Calculated properties

- CaCrF6 in R-3, neutral Ca vacancy, 32-atom cell: PBEsol density of states within about 0.4 eV of the Fermi level 0.461 states/eV per atom, spin polarisation near the Fermi level 99.87 %, net spin moment of the cell 6 μB, largest spin moment on one atom 1.634 μB
- AlZnZr2 in Amm2: PBEsol (remark: without LO-TO splitting) top optical phonon 345 cm⁻¹
- VGe(001) surface in P2_13, slab thickness = 4.8 Å: PBEsol work function 4.2 eV
- Ir2SbAsS2 in P2_1: PET-OMat-S (machine-learned potential) shear modulus (Hill average) 88.11 GPa, Young's modulus (Hill average) 219.3 GPa, highest zone-centre vibration of the computed cell 365.8 cm⁻¹, energy of mixing from IrSbS and IrAsS in the P213 structure 27.72 meV/atom, Poisson's ratio (Hill average) 0.244, longitudinal speed of sound in a polycrystal 5.105 km/s
- TiMnFe2Ir2Al2 in P-4m2, neutral Ir-on-Fe antisite, 32-atom cell, from the pure elements: PET-OMat-S (machine-learned potential) defect formation energy -0.8 eV
- La3N2S in P-3m1, (11-20) surface, 5.7 Å film: optB88-vdW (remark: doubtful: it includes the strain energy of another functional's geometry) surface energy 1.5 J/m²
- monoclinic silver carbonate: r2SCAN lattice constant a 3.173 Å, lattice constant b 9.660 Å, lattice constant c 4.907 Å [experiment: a = 4.852, b = 9.549, c = 3.254 Å (295 K, synchrotron X-ray powder diffraction, on the paper's own axes)]
- Ga2Mg6Sr in P4/mmm, neutral point defect Va_Sr, 36-site supercell, all Δμ = 0 relative to the elemental phases: r2SCAN+D4 (remark: doubtful: it includes the strain energy of another functional's geometry) defect formation energy 3.0 eV
- stannite ZnCu2SiTe4 in I-42m, point defect Ag_Zn, 1 of 4 replaced: PBEsol computed widest gap near the Fermi level 0.240 eV, computed gap between filled and empty levels 0.000 eV [experiment: undoped ZnCu2SiTe4 (tetragonal, I-42m): band gap = 1.47 eV]
- AlNbF5 in C2/m: BLYP (remark: doubtful: the average over energy may be far from the value at the Fermi level itself, and can even change the other way) density of states within about 0.4 eV of the Fermi level 0.817 states/eV per atom
- Ni3Pd2PtFe4 in P4mm, point defect Co_Fe (site 4 of 4), Co doping level: 12.5%: PBEsol density of states within about 0.4 eV of the Fermi level 0.946 states/eV per atom, spin polarisation near the Fermi level -44.83 %, net spin moment of the cell 26.5 μB, largest spin moment on one atom 2.826 μB
- SnSr2Sb2 in P4/mbm: PET-OMAD-S (machine-learned potential) energy of formation -0.8 eV per atom
- Cu3Au in Pmmm, point defect Pd_Au, 1 of 8 replaced: r2SCAN+SOC (remark: doubtful: it includes the strain energy of another functional's geometry) substitution energy -0.3 eV
- Ir5Sc6 in Immm: BEEF-vdW volume 18 Å³ per atom
- WTaGeSi3 in P4mm, point defect Zr_W, 1 of 4 replaced: WC (remark: doubtful: it includes the strain energy of another functional's geometry) substitution energy -0.5 eV
- La4Ca3 in I4/mmm: r2SCAN volume 40 Å³ per atom
- InSc6S4 in P2_1/m, neutral point defect In_i, 44-site supercell, all Δμ = 0 relative to the elemental phases: HSE06 (remark: doubtful: it includes the strain energy of another functional's geometry) defect formation energy 3.6 eV
- hafnium germanate in P-42_1m: MACE-MPA-0 (machine-learned potential) bulk modulus 187 GPa [experiment: HfGeO4 (I41/a): bulk modulus = 242 GPa (high-pressure angle-dispersive powder X-ray diffraction)]
- Sc3C2 in P-3m1, S substituting for C, 1 in 14: v2-sregTM density of states within about 0.4 eV of the Fermi level 0.445 states/eV per atom
- CoTi3Si2(001) surface in Pnnm, slab thickness = 11.2 Å: HSE06 density of states within about 0.2 eV of the Fermi level 0.625 states/eV per atom
- Sn2Ag2La in I4/mmm: PET-OMAD-S (machine-learned potential) energy of formation -0.5 eV per atom
- Ti3CuPt2 in P4/mmm: HSE06 density of states within about 0.4 eV of the Fermi level 0.810 states/eV per atom
- Cs2GeP2 in Ibam, neutral point defect Va_P, supercell size: 30 atoms: PBEsol (remark: doubtful) computed widest gap near the Fermi level 0.508 eV
- Ta4RhCo in P4/mcc: PBEsol energy of formation -0.3 eV per atom